DFT results

Ba3In2O6 [I4/mmm], temperature: 300 | Boltzmann equation in the hybrid HSE06 | orientationally averaged κph at T = 300 K from the BTE with HSE06 force constants 1.82 W/m-K | lattice contribution to the thermal conductivity at 300 K, minimized over direction (Boltzmann equation, HSE06 hybrid functional) 1.48 W/m-K | ratio of maximum to minimum directional lattice thermal conductivity at 300 K from the Boltzmann transport equation with HSE06 1.35 | HSE06-BTE average phonon linewidth normalized by frequency at 300 K 7.01 % | off-diagonal share of the lattice thermal conductivity at 300 K in an HSE06 BTE calculation 21.98 %
ordered Hf0.5Ti2.5N2 [C2/m] | r2SCAN+DMFT at 600 K with no U on the anions, paramagnetic, from the conductivity under 0.5 eV | DMFT plasma frequency from the optical conductivity below 0.5 eV 3.96 eV
Mn3Cr(PO4)4 [P-1] | r2SCAN+U | ΔEf -2.4 eV per atom
YNi3Si2 [P6/mmm] | r2SCAN meta-GGA | intermediate-to-maximum principal plasma frequency ratio 0.59 | solar absorptivity of a planar surface 47 % | light transmittance τv of a layer of thickness 10 nm under daylight illumination 36 % | LSPR quality factor −ε′/ε″ (λ = 633 nm) 0.00 | reflectance at 633 nm 43 % | ΔR between polarizations at 633 nm 8 points
AuPb3 [I-42m] | r2SCAN+rVV10 | ΔEf -0.1 eV per atom; vs experimental value: formation enthalpy -6.399 kJ/mol (298 K, drop solution calorimetry in liquid lead)
GaGeO2 [R-3m] | r2SCAN meta-GGA | net spin moment 0.0 μB per atom
MgNi4O8 [R-3m], double counting: following, bands: r2scan, kelvin: 600, wavelength: 633 | r2SCAN+DMFT at 600 K with no U on the anions, paramagnetic, at long wavelengths | zero-frequency electronic refractive index n(0) within DMFT 3.05
Hf3GaC [Cmcm] | Ziman's formula (on r2SCAN's electron-phonon coupling, with PBEsol's spin-orbit correction) | phonon-limited TCR at 300 K (r2SCAN, including any SOC correction) 0.372 % per K
Li3ScIn4(12-38) [R-3m] | r2SCAN meta-GGA | work function 3.8 eV
Li4MgAu(21-30) [P6/mmm] | r2SCAN meta-GGA | surface formation energy 0.6 J m-2
Mo2O3 [R-3c] | Boltzmann equation in the hybrid HSE06 (remark: without scattering by electrons) | ratio of the largest to the smallest principal lattice thermal conductivity at 300 K calculated with the HSE06 hybrid functional 1.39 | smallest principal value of the lattice thermal conductivity tensor at 300 K (HSE06) 42.75 W/m-K | orientationally averaged κph at T = 300 K from the BTE with HSE06 force constants 48.27 W/m-K
NaNbS2 [P63/mmc] | a fit to the RPA's screening (on r2SCAN's bands) | inverse screening length 1.30 Å⁻¹
Ba3Ge2N2(101) [P21/m] | r2SCAN meta-GGA | work function 2.3 eV
ScPt2In2 [P-3m1] | r2SCAN meta-GGA | mass density 11.02 g/cm^3 | E_hull (compound itself excluded from the hull) -15 meV/atom | cohesive energy Ec 4.95 eV per atom | DOS(EF) 0.27 per eV per atom
Bi3InS6 [P21/m] | optB86b-vdW | ΔEf -0.4 eV per atom
Zr3AlN [Cmcm] | r2SCAN meta-GGA | ΔEf -1.1 eV per atom
NaBiSe2 [R-3m] | r2SCAN+rVV10 | volume 26 A^3/atom
HfVO4 [C2/m] | r2SCAN+U | MFP above which phonons contribute half of κL at 300 K from the Boltzmann transport equation with r²SCAN+U 54.6 nm | r2SCAN+U BTE 4ph share of heat-carrying phonon scattering at T = 300 K 8.0 %
NaAg3O2 [Ibam] | r2SCAN meta-GGA | lowest phonon frequency ω_min across Γ (acoustic modes excluded) and the cell-doubling q-points from r2SCAN 23 cm⁻¹
Ni2ZnSi2 [P-3m1] | r2SCAN meta-GGA | intermediate-to-maximum principal plasma frequency ratio 0.97 | solar absorptivity of a planar surface 48 % | light transmittance τv of a layer of thickness 10 nm under daylight illumination 24 % | LSPR quality factor −ε′/ε″ (λ = 633 nm) 0.00 | reflectance at 633 nm 46 % | ΔR between polarizations at 633 nm 2 points
Ti8C3N4 [R-3m], spin-orbit: if heavy | anisotropic Eliashberg theory in r2SCAN | anisotropic Eliashberg Tc with the r2SCAN functional (incl. SOC correction, if any) 0.0 K
Sc6Co5 [Immm] | r2SCAN meta-GGA | shear modulus 50 GPa | Young's modulus (Y) 126 GPa
Y3Ge3Si2 [Fdd2] | r2SCAN meta-GGA | mass density 5.37 g/cm^3 | E_hull (compound itself excluded from the hull) -15 meV/atom | cohesive energy Ec 4.94 eV per atom | DOS(EF) 0.37 per eV per atom
InB3O6 [Ibam] | r2SCAN meta-GGA | volume 9 A^3/atom
Sr2PCl [R-3m], (0001) surface | r2SCAN+rVV10 | surface formation energy 0.5 J m-2
Pd7InAs2 [I4/mmm], (116) surface | r2SCAN+rVV10 | work function 4.8 eV
ordered ZnTe0.5Se0.5 [I-42d] | r2SCAN's bands fitted to HSE06's (with spin-orbit coupling) | SOC-included HSE06 gap of the input bands 2.03 eV
Cu2CdGeTe2S2 [C2] | B3LYP | net spin moment 0.0 μB per atom
CaMg2Bi2(10-11) [P-3m1] | r2SCAN meta-GGA | surface formation energy 0.4 J m-2
Al2Si2O7 [P21/c] | r2SCAN meta-GGA | average sound velocity vm 5.78 km s⁻¹ | maximum sound velocity over all directions 10.43 km s⁻¹ | slowest speed of sound in any crystal direction 4.58 km s⁻¹ | acoustic impedance Z (polycrystal) 29.4 MRayl | amorphous limit of the lattice thermal conductivity at 300 K from the Cahill model 1.57 W/m-K
Ta4Nb4W [I4/mmm] | r2SCAN meta-GGA | net spin moment 0.0 μB per atom
Sc4CoPd3 [Im-3m] | r2SCAN meta-GGA | mass density 6.64 g/cm^3 | E_hull (compound itself excluded from the hull) 18 meV/atom | cohesive energy Ec 4.89 eV per atom | DOS(EF) 0.50 per eV per atom